DFT results

Task: estimate the vdW-DF-cx result for CaH4O2Br2 in C2/m (remark: without LO-TO splitting).
Answer: highest-frequency Γ mode without LO–TO splitting 3334 cm⁻¹

In the lab, SrHfF6 (P21/c) shows a volume of 15.94 Å³/atom (293 K, diffraction).
Task: estimate the r2SCAN result for SrHfF6 in R-3m, #166.
Answer: V/N 14.1 Å^3/atom

Task: estimate the r2SCAN result for Zr4PdZn in Cmmm, #65.
Answer: DOS within ~0.2 eV of E_F 0.540 states/eV per atom, polarization-averaged intraband plasma energy 2.871 eV and ρ × λ (directional average) 24.32 10⁻¹⁶ Ω m²

In experiments on unstrained AgInTe2 (I-42d), the static permittivity is 8.1 (300 K, E perpendicular to [111]).
Q: What does PBEsol give for silver indium telluride (AgInTe2) in I-42m, #121 ((110) biaxial strain, ε = +1%) (remark: doubtful)?
A: The static relative permittivity is 13.4.

Q: What does PET-OMat-S (machine-learned potential) give for AgCuHgGeS4 in I-4, #82?
A: The G_Hill is 21.52 GPa, the Hill Young's modulus E_H is 57.72 GPa, the second-order elastic constant C11 is 79.25 GPa, the second-order elastic constant C12 is 53.89 GPa, the second-order elastic constant C13 is 50.78 GPa and the second-order elastic constant C33 is 75.88 GPa.

Q: What does HSE06 give for BaCa2Zn2 in Cmmm, #65 (remark: without LO-TO splitting)?
A: The highest-frequency Γ mode without LO–TO splitting is 169 cm⁻¹.

When FeAl (Pm-3m) at ambient pressure is measured, the volume is 12.32 Å³/atom (diffraction).
Task: estimate the HSE06 result for iron monoaluminide (FeAl) in Imma, #74 (at 6 GPa) (remark: doubtful: the cells may differ in a second way, such as a distortion that only some of them made, so their differences needn't come from the stated change).
Answer: V/N 12.7 Å^3/atom

In experiments on AlAs (zincblende, F-43m), the density is 3.76 g/cm³.
Q: What does r2SCAN give for wurtzite AlAs in P63mc?
A: The ρ is 3.697 g/cc, the average distance from each atom to its closest neighbor is 2.456 Å, the a is 4.006 Å, the c-axis lattice parameter is 6.588 Å and the minimum pair distance r_min around Al sites is 2.456 Å.

Task: estimate the HSEsol+SOC result for Sc4PAsBi2 in P2/m (at 1.5 GPa).
Answer: V/N 21.9 Å^3/atom

Measurements on unstrained Li2O (Fm-3m) find a volume of 8.18 Å³/atom (diffraction).
Q: What does HSE06 give for Li2O in Fm-3m (+1.5% uniaxial strain along [001])?
A: The V/N is 8.0 Å^3/atom.

Q: What does PBEsol give for Cr4Ir3Rh in I4/mmm (remark: doubtful: the cell and its end members may not have kept one structure)?
A: The enthalpy of mixing ΔH_mix from the P4/mmm end members CrRh and CrIr is -3.552 meV per atom.

Task: estimate the HSE06 result for Ba4BiAsO8 in Cmmm, #65 (ε = +1.5% along [100], all other strain components zero).
Answer: average distance from each atom to its closest neighbor 2.195 Å, shortest Bi–neighbor distance in the first coordination shell 2.300 Å and longest Bi bond length in the first coordination shell 2.325 Å

Task: estimate the rVV10 result for Mg2Sc2S2Se3 in P-3m1, #164 (remark: without LO-TO splitting).
Answer: highest-frequency Γ mode without LO–TO splitting 448 cm⁻¹

Task: estimate the PBEsol result for Cs2NaIrCl6 in Fm-3m, #225.
Answer: static relative permittivity 7.0

Task: estimate the MEAM (force field) result for Co2Fe3 in C2/m, #12.
Answer: V/N 11.5 Å^3/atom

Task: estimate the HISS result for HfZnCuAl in F-43m, #216.
Answer: V/N 15.4 Å^3/atom

Q: What does PBEsol give for Lu3Zr in Pm-3m, #221?
A: The formation energy from the elements is 0.07 eV per atom.

Task: estimate the PBEsol result for Ta2WReP4 in P-6m2, #187.
Answer: room-temperature resistivity 24.5 uOhm cm

Measurements on unstrained YNbO4 (C2/c) find a band gap of 4.1 eV.
Q: What does TPSS give for YNbO4 in P2/c (on the lattice of InNbO4)?
A: The calculated E_g^dir is 3.766 eV.

Q: What does BEEF-vdW give for SiNbC2 in I4_1/amd, #141?
A: The formation energy from the elements is 0.24 eV per atom.

Q: What does B1WC give for TiRuAl2 in F-43m, #216 (at 8 GPa)?
A: The V/N is 13.4 Å^3/atom.

Q: What does LAK give for SrPb2Bi in P4/mmm, #123 (remark: doubtful)?
A: The mean Fermi speed is 6.163 10⁵ m/s.

Q: What does HSE06 give for TiW4 in R-3m?
A: The calculated energy band gap is 0.00 eV.

Q: What does MACE-MPA-0 (machine-learned potential) give for CaGe in Cmcm, #63?
A: The highest phonon frequency at q = 0 for the cell used in the calculation is 210.9 cm⁻¹.